Calculated properties

| Crystal | Symmetry | Case | Theory | Remark | Result | lab value |
|---|---|---|---|---|---|---|
| ScPb2NbO6 | No. 25 | -1.6% uniaxial strain along [010] | LDA | - | cell volume per atom 13.1 A^3/atom | - |
| Ba4Zr3SnO12 | No. 123 | +2% biaxial strain in the (001) plane | rigid-ion Morse (force field) | without LO-TO splitting | highest-frequency Γ mode without LO–TO splitting 854 cm⁻¹ | - |
| ScHfH4 | No. 166 | - | LDA | doubtful: it includes the strain energy of another functional's geometry | formation energy from the elements -0.81 eV per atom | - |
| monoclinic NbTe2 | No. 12 | - | PBE+D3(BJ) | - | cell volume per atom 24.7 A^3/atom | volume = 26.20 Å³/atom (diffraction) |
| Y2Se3 | No. 166 | - | HSE06@PBE | - | computed smallest direct gap 3.044 eV | - |
| Ge3Si3N8 | No. 9 | -1.5% biaxial strain in the (100) plane | GLLB-SC | - | computed electronic band gap 5.35 eV | - |
| vacancy-ordered double perovskite Rb2TeCl6 | Fm-3m | -2.4% biaxial strain in the (001) plane | PBE | - | lowest zone-centre optic mode frequency (negative when imaginary) -29.58 cm⁻¹; mean electronic dielectric constant ε∞ 3.177; long-wavelength index of refraction (isotropic average) 1.782; refractive index difference ne − no -0.004 | unstrained Rb2TeCl6 (K2PtCl6 type, Fm-3m): refractive index = 1.867 (at 589 nm) |
| rutile MgF2 | - | - | WC | - | cell volume per atom 10.9 A^3/atom | volume = 10.73 Å³/atom (diffraction) |